When Rh3VAs4 in Pm is calculated with MACE-MPA-0 (machine-learned potential), the lowest zone-centre optic mode frequency (negative when imaginary) is 81.78 1/cm.

When tetragonal VAs (vanadium monoarsenide) in I41md, tetragonal is calculated with GAM, the volume per atom is 14.4 Å³ per atom.

We ran MACE-MPA-0 (machine-learned potential) on orthorhombic ZnSiSbAs in I212121, orthorhombic and found that its volume per atom is 25.2 Å³ per atom.

We ran PET-OMat-S (machine-learned potential) on cubic PuGa in Pm-3m, cubic and found that its volume per atom is 22.7 Å³ per atom.

When chalcopyrite ZnGeAs2 in I-42d (at 2 GPa) is calculated with HSE06, the volumetric strain is -2.675 %.

When tetragonal La4ZrN5 in I4/m, tetragonal is calculated with r²SCAN, the C33 is 227.3 GPa, the C44 is 76.50 GPa, the Poisson's ratio νH in the Hill approximation is 0.270, the aggregate compressional wave velocity VP is 5.897 km/s, the polycrystalline transverse sound velocity is 3.309 km/s and the θD^el is 426.5 K.

When monoclinic Na2ScCrO4 in P2/m, monoclinic is calculated with optB88-vdW, the largest local magnetic moment (spin contribution) is 2.709 μ_B.

We ran WC on tetragonal Rh2CoBi in I4/mmm, tetragonal and found that its total magnetic moment per atom is 0.53 μ_B/atom.

We ran r2SCAN+rVV10 on tetragonal SrMgPF in P4/nmm, tetragonal and found that its heat of formation is -2.32 eV atom⁻¹.

We ran MS1 on monoclinic SnZrSe2Te2 in Cm, monoclinic (-3.6% (100) biaxial strain) and found that its electronic DOS in a window of about ±0.2 eV centered on the Fermi energy is 0.244 states/eV per atom.

We ran AM05 on orthorhombic SnGe3Pb6 in Imm2, orthorhombic and found that its electronic DOS in a window of about ±0.2 eV centered on the Fermi energy is 0.208 states/eV per atom.

When tetragonal CH4N2Se in P4/nmm, tetragonal is calculated with HSE06+D3, the calculated energy gap is 4.78 eV.

We ran PBEsol on rhombohedral K2InBiI6 in R3, rhombohedral and found that its volume per atom is 45.2 Å³ per atom.

In the lab, unstrained FeS (tetragonal anti-PbO type, P4/nmm) shows a Debye temperature of 257 K (single crystal, calorimetric, relaxation calorimetry). We ran r²SCAN on hexagonal FeS (ferrous sulfide) in P-6m2, hexagonal (using the TiS cell parameters) (remark: doubtful) and found that its C44 is 29.87 GPa, its Poisson's ratio νH in the Hill approximation is 0.303, its aggregate compressional wave velocity VP is 5.585 km/s, its polycrystalline transverse sound velocity is 2.968 km/s and its θD^el is 401.5 K.

We ran r2SCAN+D3(BJ) on monoclinic C2I4O2Pt2 in C2/c, monoclinic (at a pressure of 2 GPa) and found that its calculated energy gap is 1.71 eV.

When unstrained HgSe (zinc blende, F-43m) is measured, the hole mass is 0.78 m_e. When cinnabar-type mercuric selenide (sheared by +3.6% between the [11-20] and [1-100] axes) is calculated with LDA, the hole effective mass (harmonic mean over directions) is 0.762 m₀ and the median optical transition energy E_med is 3.156 eV.

When Nb4Ag3 in P6/mmm (on the lattice of Nb4Cu3) is calculated with PET-MAD-S 1.6 (machine-learned potential), the C44 is 52.69 GPa, the Poisson's ratio νH in the Hill approximation is 0.351, the aggregate compressional wave velocity VP is 5.225 km/s, the polycrystalline transverse sound velocity is 2.501 km/s and the θD^el is 337.3 K.

In the lab, unstrained ZnS (8-layer polytype, P63mc) shows a volume of 19.71 Å³/atom (diffraction). We ran PET-OMat-S (machine-learned potential) on 6H-zinc(II) sulfide (+1% (10-10) biaxial strain) and found that its volume per atom is 20.5 Å³ per atom.

When orthorhombic CCl2F2 (R-12) in Fdd2, orthorhombic (at a pressure of 2 GPa) is calculated with rev-vdW-DF2, the volume per atom is 16.9 Å³ per atom.

When tetragonal TiPt2Al5 in I4/mmm, tetragonal is calculated with EAM (force field) (remark: doubtful: it relaxed to a cell whose proportions differ from the given one's by over 8%; without LO-TO splitting), the highest Γ-point phonon frequency is 307 1/cm.

We ran r2SCAN+rVV10 on hexagonal CdSnSSe in P63mc, hexagonal and found that its volume per atom is 29.1 Å³ per atom.

When rhombohedral RuNiGe2Si2 in R-3m, rhombohedral is calculated with HSE06, the calculated energy gap is 0.00 eV.

We ran AM05 on Zr2BN in Cmcm and found that its electronic DOS in a window of about ±0.2 eV centered on the Fermi energy is 0.291 states/eV per atom.

When monoclinic Au9Zn2 in C2/m, monoclinic is calculated with PBEsol, the volume per atom is 16.5 Å³ per atom.